Computed values

LiNd2HO3 (Immm)
functional: r²SCAN
remark: without LO-TO splitting
highest zone-center phonon: 1454 cm-1

Cd(OH)2 (Cm)
functional: r²SCAN
remark: without LO-TO splitting
highest zone-center phonon: 3775 cm-1
experiment: Cd(OH)2 (P-3m1): highest zone-centre phonon 3607 cm⁻¹ (powder, infrared absorption)

Mo2FeCsO8 (P-3m1)
functional: r2SCAN+U
remark: has imaginary modes; without LO-TO splitting
highest zone-center phonon: 984 cm-1

Nb$_9$O$_{21}$(PO$_4$) (I$\bar{4}$)
functional: r²SCAN
remark: has imaginary modes; without LO-TO splitting
highest zone-center phonon: 1082 cm-1

BaMg$_2$Ge$_2$ (I4/mmm)
functional: r²SCAN
remark: without LO-TO splitting
highest zone-center phonon: 271 cm-1

U$_2$(C$_2$O$_4$)F$_6$·2H$_2$O (C2/c)
functional: r2SCAN+U
remark: without LO-TO splitting
highest zone-center phonon: 3575 cm-1

Zr$_3$Ge (P4$_2$/n)
functional: r²SCAN
remark: without LO-TO splitting
highest zone-center phonon: 244 cm-1

La$_3$CuSiSe$_7$ (P6$_3$)
functional: r2SCAN+rVV10
remark: without LO-TO splitting
highest zone-center phonon: 444 cm-1

cubic CsMnF3 (Pm-3m)
functional: r2SCAN+U
remark: without LO-TO splitting
highest zone-center phonon: 309 cm-1

K$_2$ZnCl$_4$ (Pna2$_1$)
functional: r2SCAN+rVV10
remark: has imaginary modes; without LO-TO splitting
highest zone-center phonon: 327 cm-1

LiMnSb (P4/nmm)
functional: r²SCAN
remark: without LO-TO splitting
highest zone-center phonon: 308 cm-1

AuScSnS3 (Pnma)
functional: r²SCAN
remark: without LO-TO splitting
highest zone-center phonon: 377 cm-1

Ba$_4$Mn$_3$O$_{10}$ (Cmce)
functional: r2SCAN+U
remark: without LO-TO splitting
highest zone-center phonon: 744 cm-1

Li$_2$VO$_2$(PO$_4$) (Pna2$_1$)
functional: r²SCAN
remark: without LO-TO splitting
highest zone-center phonon: 1124 cm-1

NbIrS$_4$ (Pmn2$_1$)
functional: r2SCAN+rVV10
remark: without LO-TO splitting
highest zone-center phonon: 440 cm-1

Tl$_2$PaBr$_6$ (P2$_1$/c)
functional: r2SCAN+rVV10
remark: without LO-TO splitting
highest zone-center phonon: 193 cm-1

ullmannite-type IrSbSe
functional: r²SCAN
remark: without LO-TO splitting
highest zone-center phonon: 238 cm-1

K$_2$Na(NH$_2$)$_3$ (P4$_2$/m)
functional: r²SCAN
remark: without LO-TO splitting
highest zone-center phonon: 3455 cm-1

CoF$_2$ (P4$_2$/mnm)
functional: r2SCAN+U
remark: without LO-TO splitting
highest zone-center phonon: 516 cm-1

Ag$_2$HgGeTe$_3$S (Cm)
functional: r2SCAN+rVV10
remark: without LO-TO splitting
highest zone-center phonon: 360 cm-1

Mg3Hf2ZrN6 (C2/m)
functional: r²SCAN
remark: without LO-TO splitting
highest zone-center phonon: 655 cm-1

InAl2CrS6 (C2/c)
functional: r²SCAN
remark: without LO-TO splitting
highest zone-center phonon: 474 cm-1

Ba$_3$Si$_2$B$_6$O$_{16}$ (P$\bar{1}$)
functional: r²SCAN
remark: without LO-TO splitting
highest zone-center phonon: 1385 cm-1

CdSnF6 (R-3)
functional: r²SCAN
remark: without LO-TO splitting
highest zone-center phonon: 603 cm-1